| Formula | Symmetry | Case | Functional | Cell volume per atom [A^3/atom] | measured |
|---|---|---|---|---|---|
| A15 V3Ge | Pm-3n | -1.2% uniaxial strain along [110] | DFT-HSE06 | 13.1 | unstrained V3Ge (Pm-3n): volume 13.55 Å³/atom (diffraction) |
| triclinic TiZnO$_{3}$ | P-1, no. 2 | - | rigid-ion Morse (force field) | 14.1 | - |
| Zn4SSeTe2 | Cm | -1.5% uniaxial strain along [010] | DFT-r2SCAN | 24.6 | - |
| rhombohedral BaTiO3 | R3m | at 10 GPa | rigid-ion Morse (force field) | 12.1 | BaTiO3 (R3m) at ambient pressure: volume 12.84 Å³/atom (diffraction) |